{"compound": "monoclinic ZrVReO8", "space_group": "P21, no. 4", "method": "G0W0 with spin-orbit coupling", "computed band gap [eV]": 3.54}
{"compound": "monoclinic PbGe12Si11O48", "space_group": "C2, no. 5", "method": "hybrid DFT (HSE06)", "computed band gap [eV]": 4.65}
{"compound": "hexagonal Hf6OsSb2", "space_group": "P-62m, no. 189", "method": "DFT (PBEsol)", "mean surface energy of the equilibrium shape [J/m²]": 1.72, "share of the equilibrium shape on its main form of face [%]": 42, "flatness of the equilibrium shape": 1, "elongation of the equilibrium shape": 1.12, "sphericity of the equilibrium shape": 0.95, "formation energy of a 5 nm particle [eV per atom]": -0.226}
{"compound": "trigonal Mg7Be16N15", "space_group": "P-31m, no. 162", "method": "DFT (r2SCAN)", "formation energy [eV per atom]": -1.15}
{"compound": "Li3TaSe4", "space_group": "P-43m", "method": "derived from HSE06, and from the study of doping limits (r2SCAN+rVV10, against HSE06's band edges)", "span between the two doping limits [eV]": 1.50}
{"compound": "monoclinic Ac2CdAs2P2", "space_group": "P21, no. 4", "method": "DFT (r2SCAN)", "formation energy [eV per atom]": -1.04}
{"compound": "(010)-oriented monoclinic ordered PtSb0.5As1.5 surface", "space_group": "P21, no. 4", "method": "r2SCAN+rVV10", "surface energy [J/m²]": 1.31}
{"compound": "cubic Li2WO4 (lithium tungstate)", "space_group": "Fd-3m, no. 227", "method": "PBE0", "computed least direct gap [eV]": 7.28, "computed band gap with spin-orbit coupling [eV]": 7.24, "density [g/cm³]": 5.73, "energy above competing phases [meV/atom]": 49, "observed": "Li2WO4 (R-3): optical gap 3.5 eV (indirect allowed Tauc fit, UV-Vis Kubelka-Munk Tauc plot)"}
{"compound": "PbRh3O6", "space_group": "Cmcm", "method": "DFT (r2SCAN)", "net magnetic moment [μB per atom]": 0.00}
{"compound": "rhombohedral YBi3O6", "space_group": "R-3, no. 148", "method": "DFT (r2SCAN)", "formation energy [eV per atom]": -1.86}
{"compound": "(310)-oriented tetragonal Zr15Ag2Hg2Sb surface", "space_group": "P42/m, no. 84", "method": "r2SCAN+rVV10", "surface energy [J/m²]": 2.08}
{"compound": "hexagonal InW3Te3", "space_group": "P63/m, no. 176", "method": "r2SCAN+rVV10", "computed band gap [eV]": 0.00}
{"compound": "orthorhombic WMo2Te6", "space_group": "Cmcm, no. 63", "method": "r2SCAN+rVV10", "volume [Å³ per atom]": 25.7}
{"compound": "trigonal Ca5Cd4O8(OH)F", "space_group": "P-3m1, no. 164", "method": "HSE06+D3", "computed band gap [eV]": 3.66}
{"compound": "rhombohedral Ca3WO6 (tricalcium tungstate)", "space_group": "R3, no. 146", "method": "hybrid DFT (HSE06)", "electronic permittivity": 3.64, "lowest optical vibration at Γ [cm⁻¹]": 157, "highest vibration at Γ, with the longitudinal shift [cm⁻¹]": 824}
{"compound": "monoclinic RbScAl4CTeSe5", "space_group": "Cm, no. 8", "method": "r2SCAN+rVV10", "bulk modulus [GPa]": 69}
{"compound": "(10-10)-oriented hexagonal AcSn3 surface", "space_group": "P63/mmc, no. 194", "method": "DFT (r2SCAN)", "surface energy [J/m²]": 0.57}
{"compound": "monoclinic PtGe2O6", "space_group": "P21/c, no. 14", "method": "DFT (r2SCAN)", "volume [Å³ per atom]": 9.8}
{"compound": "tetragonal TaIr7", "space_group": "P4/mmm, no. 123", "method": "DFT (r2SCAN)", "formation energy [eV per atom]": -0.36}
{"compound": "(001)-oriented orthorhombic K6Cu3MnTa2Se4S8 surface", "space_group": "Fddd, no. 70", "method": "DFT (r2SCAN)", "ionization potential [eV]": 4.59}
{"compound": "hexagonal Ni2SnSb", "space_group": "P-6m2, no. 187", "method": "DFT (r2SCAN)", "shear modulus [GPa]": 60, "Young's modulus [GPa]": 155}
{"compound": "tetragonal CdSb2O6", "space_group": "P42/mnm, no. 136", "method": "hybrid DFT (HSE06)", "computed band gap [eV]": 1.93, "observed": "CdSb2O6 (P-31m): band gap 3.48 eV (powder, diffuse reflectance)"}
{"compound": "(101)-oriented tetragonal La4Os surface", "space_group": "I41/amd, no. 141", "method": "DFT-LDA", "surface energy [J/m²]": 0.72}
{"compound": "Zr2Au2N", "space_group": "P-3m1", "method": "DFT (r2SCAN)", "bulk modulus [GPa]": 150}
{"compound": "2H-BaNiO3", "space_group": "P63/mmc", "method": "r2SCAN+U", "mean surface energy of the equilibrium shape [J/m²]": 0.89, "share of the equilibrium shape on its main form of face [%]": 71, "flatness of the equilibrium shape": 1, "elongation of the equilibrium shape": 2.43, "sphericity of the equilibrium shape": 0.85, "formation energy of a 5 nm particle [eV per atom]": -1.771}
{"compound": "rhombohedral ordered SrTe0.5S0.5", "space_group": "R-3m, no. 166", "method": "the study of doping limits (r2SCAN+rVV10, against HSE06's band edges)", "p-type doping limit above the valence-band top [eV]": -0.53, "n-type doping limit below the conduction-band bottom [eV]": -1.36, "higher doping limit [eV]": -0.53}
{"compound": "(10-14)-oriented skutterudite Rh2Ge3Se3 surface", "method": "DFT (r2SCAN)", "surface energy [J/m²]": 1.03}
{"compound": "tetragonal NaIn7As6Te2", "space_group": "P-4m2, no. 115", "method": "DFT (r2SCAN)", "density [g/cm³]": 5.17, "energy above competing phases [meV/atom]": 11, "cohesive energy [eV/atom]": 2.94}
{"compound": "rhombohedral Bi6O8S", "space_group": "R-3, no. 148", "method": "DD-RSH-CAM with spin-orbit coupling", "computed band gap [eV]": 3.09}
{"compound": "Ba2RhPd", "space_group": "P-3m1", "system": "(0001) surface", "method": "DFT (r2SCAN)", "remark": "perhaps lowered by a distortion", "surface energy [J/m²]": 0.63}
{"compound": "tetragonal Ti6Rh4Au3", "space_group": "I4/mmm, no. 139", "method": "DFT (r2SCAN)", "remark": "the magnetic order is undecided", "largest atomic moment [μB]": 0.72, "magnetisation [T]": 0.20, "size of the spin polarisation at Fermi level [%]": 9, "lead of parallel spins over the best other order [meV per magnetic atom]": 2.7}
{"compound": "monoclinic Sr4Ca2CuNi4O15", "space_group": "C2, no. 5", "method": "DFT (r2SCAN)", "volume [Å³ per atom]": 12.1}